First-principles data

Task: estimate the PET-OMat-S (machine-learned potential) result for ZnCoBa2S4 in P4/mmm (remark: without LO-TO splitting).
Answer: highest optical phonon frequency at Γ 454 cm-1

Q: What does DFT (PBEsol) give for SrCa3F8 in Pm-3m (+3% uniaxial strain along [111]) (remark: without LO-TO splitting)?
A: The highest optical phonon frequency at Γ is 388 cm-1.

Q: What does DFT (PBEsol) give for Ca3PF3 in Pm-3m (remark: without LO-TO splitting)?
A: The highest optical phonon frequency at Γ is 406 cm-1.

Q: What does MACE-MPA-0 (machine-learned potential) give for ScYH6O6 in P-6 (remark: without LO-TO splitting)?
A: The highest optical phonon frequency at Γ is 3666 cm-1.

Task: estimate the MACE-MPA-0 (machine-learned potential) result for an ultrathin sheet of InBiS3 (on the lattice of BiInSe3) (remark: without LO-TO splitting).
Answer: highest optical phonon frequency at Γ 297 cm-1

Q: What does SevenNet-0 (machine-learned potential) give for NbZrPbNaO6 in F-43m (remark: without LO-TO splitting)?
A: The highest optical phonon frequency at Γ is 825 cm-1.

Q: What does MACE-MPA-0+D3(BJ) (machine-learned potential) give for Al2TeSe in R3m (remark: without LO-TO splitting)?
A: The highest optical phonon frequency at Γ is 403 cm-1.

When unstrained BP (zinc blende, F-43m) is measured, the highest zone-centre phonon is 794 cm⁻¹ (300 K, Raman scattering).
Task: estimate the DFT (PBEsol) result for zinc-blende BP in F-43m (+2.4% biaxial strain in the (110) plane) (remark: without LO-TO splitting).
Answer: highest optical phonon frequency at Γ 792 cm-1

Q: What does DFT (r2SCAN) give for an ultrathin sheet of ScTeCl (remark: without LO-TO splitting)?
A: The highest optical phonon frequency at Γ is 451 cm-1.

Q: What does DFT (PBE) give for NiAs-type CrSb in P6_3/mmc (remark: without LO-TO splitting)?
A: The highest optical phonon frequency at Γ is 257 cm-1.

Q: What does MACE-MPA-0 (machine-learned potential) give for hexagonal TiB2 (remark: without LO-TO splitting)?
A: The highest optical phonon frequency at Γ is 860 cm-1.

Q: What does DFT (r2SCAN) give for PbSrSn2O6 in Fm-3m (remark: without LO-TO splitting)?
A: The highest optical phonon frequency at Γ is 821 cm-1.

Task: estimate the DFT (PBEsol) result for an ultrathin sheet of CdI2 (+1.5% biaxial strain in its plane) (remark: without LO-TO splitting).
Answer: highest optical phonon frequency at Γ 142 cm-1

Q: What does SevenNet-l3i5 (machine-learned potential) give for Fe2STe in P-6m2 (remark: doubtful: it relaxed to a cell whose proportions differ from the given one's by over 8%; without LO-TO splitting)?
A: The highest optical phonon frequency at Γ is 335 cm-1.

Task: estimate the MACE-MPA-0 (machine-learned potential) result for an ultrathin sheet of Sb2SeTe2 (+1% uniaxial strain along a shortest lattice vector) (remark: without LO-TO splitting).
Answer: highest optical phonon frequency at Γ 186 cm-1

Q: What does PET-OMat-S (machine-learned potential) give for CoAg2Sb in Fm-3m (remark: not the ground state; without LO-TO splitting)?
A: The highest optical phonon frequency at Γ is 123 cm-1.

Q: What does PET-OMat-S (machine-learned potential) give for tetragonal IrV (+1.5% biaxial strain in the (001) plane) (remark: without LO-TO splitting)?
A: The highest optical phonon frequency at Γ is 209 cm-1.

Experimentally, unstrained Ge (4-layer polytype, P63/mmc) has a highest zone-centre phonon of 299 cm⁻¹ (powder, Raman).
Task: estimate the PET-OMAD-S (machine-learned potential) result for hexagonal-diamond Ge in P6_3/mmc (+3% shear strain between [1-100] and [0001]) (remark: without LO-TO splitting).
Answer: highest optical phonon frequency at Γ 285 cm-1

Q: What does DFT (PBEsol) give for VThB4 in Cmmm (remark: without LO-TO splitting)?
A: The highest optical phonon frequency at Γ is 909 cm-1.

Task: estimate the PET-OMat-S (machine-learned potential) result for AlYO3 in R-3c (-1.2% uniaxial strain along [0001]) (remark: without LO-TO splitting).
Answer: highest optical phonon frequency at Γ 747 cm-1

Q: What does PBE+D4 give for MgZn2O3 in P-3m1 (at 12 GPa) (remark: without LO-TO splitting)?
A: The highest optical phonon frequency at Γ is 599 cm-1.

Task: estimate the SevenNet-0 (machine-learned potential) result for Pb2AsVO6 in Pmm2 (remark: doubtful: it relaxed to a cell whose proportions differ from the given one's by over 8%; without LO-TO splitting).
Answer: highest optical phonon frequency at Γ 827 cm-1

Q: What does MACE-MPA-0 (machine-learned potential) give for ZrHfGe2O8 in I-4 (remark: without LO-TO splitting)?
A: The highest optical phonon frequency at Γ is 729 cm-1.

Task: estimate the PBE+D3(BJ) result for WSeTe in P6_3mc (-0.75% biaxial strain in the (0001) plane) (remark: without LO-TO splitting).
Answer: highest optical phonon frequency at Γ 282 cm-1

Q: What does GFN1-xTB (tight binding) give for GeSi2 in Imma (at 6 GPa) (remark: without LO-TO splitting)?
A: The highest optical phonon frequency at Γ is 493 cm-1.

Task: estimate the DFT (PBE) result for KMgLaMoO6 in F-43m (remark: without LO-TO splitting).
Answer: highest optical phonon frequency at Γ 809 cm-1

In experiments on Mg2Si (Fm-3m), the highest zone-centre phonon is 266.9 cm⁻¹ (300 K, infrared-active TO mode).
Task: estimate the PET-OMAD-S (machine-learned potential) result for antifluorite Mg2Si (remark: without LO-TO splitting).
Answer: highest optical phonon frequency at Γ 279 cm-1

As measured, Si0.5Ge0.5 (diamond-type random alloy, Fd-3m) has a highest zone-centre phonon of 490 cm⁻¹ (film, 300 K, Raman scattering).
Q: What does DFT (PBEsol) give for SiGe in Pmma (at 6 GPa) (remark: without LO-TO splitting)?
A: The highest optical phonon frequency at Γ is 519 cm-1.

Task: estimate the PET-MAD-S 1.6 (machine-learned potential) result for TaGa3 in I4/mmm (remark: without LO-TO splitting).
Answer: highest optical phonon frequency at Γ 228 cm-1

Task: estimate the DFT (PBEsol) result for Ge3Si5 in Amm2 (+1% biaxial strain in the (100) plane) (remark: without LO-TO splitting).
Answer: highest optical phonon frequency at Γ 472 cm-1

Q: What does PET-OMat-S (machine-learned potential) give for Pt6FeMn in P4/mmm (remark: without LO-TO splitting)?
A: The highest optical phonon frequency at Γ is 199 cm-1.

Task: estimate the PET-OMat-S (machine-learned potential) result for NiRu2Fe2 in I4mm (remark: without LO-TO splitting).
Answer: highest optical phonon frequency at Γ 262 cm-1